First-principles data

SrZrO3 (space group Pm-3m, no. 221) (constrained to the SrTiO3 lattice) was studied in DFT (PBEsol), where its computed bandgap equals 3.44 eV.
Within DFT-LDA, Sn3Ge4SeTe6 (space group Cm) (-3% biaxial strain in the (001) plane, other dimensions held) (remark: doubtful: the gap is so narrow that the bands may be crossed or inverted) is found to have a computed bandgap of 0.10 eV.
Within B3LYP, Al4As3P (space group P-43m) is found to have a computed bandgap of 2.94 eV.
Sr2TiN2F2 (space group I4/mmm) (at 10 GPa) was studied in HSE06 hybrid DFT, where its computed bandgap equals 1.09 eV.
ordered W0.875Mo0.125 (space group C2/m, no. 12) ((001) in-plane biaxial strain of +1.2%) was studied in r2SCAN meta-GGA, where its computed bandgap equals 0.00 eV.
SnSiGe2 (space group P-4m2) was studied in HSE06 hybrid DFT (remark: doubtful: the step to a band edge, which was taken from another method's bands, may not hold here), where its computed bandgap equals 0.60 eV.
Within revTPSS, InBAlN3 (space group P21, no. 4) (uniaxially strained by -1.2% along [010]) is found to have a computed bandgap of 2.28 eV.
Within HSE06@PBE, ZrGeO4 (space group I-4m2, no. 119) (under 2 GPa) is found to have a computed bandgap of 4.75 eV.
Nb3MoCo12 (space group P4/mmm, no. 123) was studied in WC, where its computed bandgap equals 0.00 eV.
ordered GeZr0.5Hf0.5O3 (space group Pmm2, no. 25) was studied in HSE06 hybrid DFT, where its computed bandgap equals 2.34 eV.
HfSnW2N4O4 (space group Cm, no. 8) was studied in PBE0@PBE, where its computed bandgap equals 3.44 eV.
Within vdW-DF-C09, wurtzite GaP (space group P63mc, no. 186) (uniaxially strained by -1.2% along [11-20]) is found to have a computed bandgap of 1.29 eV. In the lab, GaP (P63mc) shows a band gap of 2.19 eV (nanostructure, film, 10 K, photoluminescence excitation).
Within DFT (PBEsol), Hf3N2 (space group R3m, no. 160) (under biaxial strain of +1.6% in the (10-10) plane, other dimensions fixed) is found to have a computed bandgap of 0.00 eV.
Within SCAN, SnMg (space group Fm-3m, no. 225) is found to have a computed bandgap of 0.00 eV.
AuS (space group F-43m, no. 216) was studied in DFT (PBE), where its computed bandgap equals 0.00 eV.
Within GW (G₀W₀@PBE), tetragonal BaTiO3 (space group P4mm, no. 99) is found to have a computed bandgap of 3.31 eV. When BaTiO3 (P4mm) is measured, the band gap is 3.3 eV (perovskite, approximate).